Calculated properties

| Compound | Symmetry | Theory | Heat of formation [eV/atom] | experimental value |
|---|---|---|---|---|
| Ce₂Ac₂O₇ | Fd-3m | r2SCAN | -3.69 | - |
| Ga₂Ti₅N₃ | R-3m | r2SCAN | -1.44 | - |
| Tl₂Pb(SeO₄)₂ | R-3m | r2SCAN+rVV10 | -1.02 | - |
| RbIn(SeO₃)₂ | Pnma | r2SCAN | -1.38 | - |
| Ba₃Sc₂WO₉ | P-3m1 | r2SCAN | -3.33 | - |
| Ba₂CuGaS₄ | P2₁/m | r2SCAN | -1.58 | - |
| Mg₂CdTeSe₂ | Cmc2₁ | r2SCAN+rVV10 | -1.10 | - |
| Hg3BeSe4 | I-42m | r2SCAN+rVV10 | -0.39 | - |
| Sn₃(BF₄)F₅ | P2₁/c | r2SCAN+rVV10 | -2.67 | - |
| SrMg3(CO3)4 | R32 | r2SCAN | -2.26 | - |
| MoO₂F₂ | Cmcm | r2SCAN+rVV10 | -2.45 | MoO2F2 (phase not stated): formation enthalpy = -1200 kJ/mol, or -2.487 eV/atom (298 K) |
| Ba₃BiO₆ | P2₁/c | r2SCAN | -2.13 | - |
| NbAs | I4₁md | r2SCAN | -0.79 | - |
| AgCuIn₂Se₄ | I-42m | r2SCAN+rVV10 | -0.51 | - |
| BaCo(CO3)2 | P-1 | r2SCAN+U | -2.00 | - |
| Zn₂SnSiN₄ | Pmn2₁ | r2SCAN | -0.51 | - |
| Li₃Cu₂O₄ | C2/m | r2SCAN | -1.43 | - |
| Rb₃In(IO₃)₆ | P-1 | r2SCAN | -0.83 | - |
| AgNiF3 | Cmcm | r2SCAN+U | -1.86 | - |
| NiAs-type MnAs | - | r2SCAN | -0.45 | formation enthalpy = -59.9 kJ/mol (powder) |
| NaMg(SO₄)F·2H₂O | P2₁/m | r2SCAN | -1.82 | - |
| K₂Al₂O₃F₂ | C2/m | r2SCAN | -3.12 | - |
| orthorhombic CoTe₂ | Pnnm | r2SCAN | -0.17 | formation enthalpy = -19.5 kcal/mol (measured at 603-723 K, corrected to 298 K with estimated heat capacity change, emf cell) |
| Ba2InO3F | P4/nmm | r2SCAN | -2.81 | - |